Simulation summary

HfZrTi2O8 in P2/m / PBE / volume: 10.2 Å³/atom
HfCo2 in Fd-3m, at 6 GPa / PET-OMAD-S (machine-learned potential) / volume: 12.6 Å³/atom; vs observed: HfCo2 (Fd-3m) at ambient pressure: volume = 13.68 Å³/atom (diffraction)
B4N3As in Imm2 / GFN1-xTB (tight binding) (remark: doubtful: it relaxed to a cell whose proportions differ from the given one's by over 8%) / volume: 10.2 Å³/atom
HgSiO3 in C2/m / MACE-MPA-0+D3(BJ) (machine-learned potential) / volume: 13.0 Å³/atom
CuInO2 in P3m1, -0.75% biaxial strain in the (0001) plane / PBE / volume: 14.3 Å³/atom; vs observed: unstrained CuInO2 (R-3m): volume = 13.60 Å³/atom (diffraction)
cubic perovskite SrTiO3, at 5 GPa / PBEsol / volume: 11.5 Å³/atom; vs observed: SrTiO3 (Pm-3m) at ambient pressure: volume = 11.91 Å³/atom (diffraction)
TlPbI3 in Pm-3m, at 4 GPa / PET-MAD-S 1.6 (machine-learned potential) / volume: 42.1 Å³/atom; vs observed: TlPbI3 (Cmcm) at ambient pressure: volume = 40.81 Å³/atom (diffraction)
Ga4AlAs5 in I-4 / PET-MAD-S 1.6 (machine-learned potential) / volume: 22.8 Å³/atom
In5AlN6 in P31m / PET-OMat-S (machine-learned potential) / volume: 15.0 Å³/atom
Cd4SeTe3 in Cm, +2.4% biaxial strain in the (100) plane / PET-OMat-S (machine-learned potential) / volume: 35.7 Å³/atom
rock salt GeSe in Fm-3m / r²SCAN / volume: 22.2 Å³/atom; vs observed: GeSe (Pnma): volume = 22.91 Å³/atom (diffraction)
Janus SnSSe in P3m1 / PBE+D3(BJ) / volume: 24.0 Å³/atom
Ba2MnSnO6 in P-3m1, -1% uniaxial strain along [0001] / PBE / volume: 15.8 Å³/atom
L12 Fe3Pt / PET-OMat-S (machine-learned potential) / volume: 13.1 Å³/atom; vs observed: volume = 12.97 Å³/atom (diffraction)
MnP-type NiSi in Pnma / PBEsol / volume: 11.8 Å³/atom; vs observed: volume = 12.10 Å³/atom (diffraction)
Ga2Al2SbPAs2 in Aem2, -3% biaxial strain in the (010) plane / r²SCAN / volume: 22.7 Å³/atom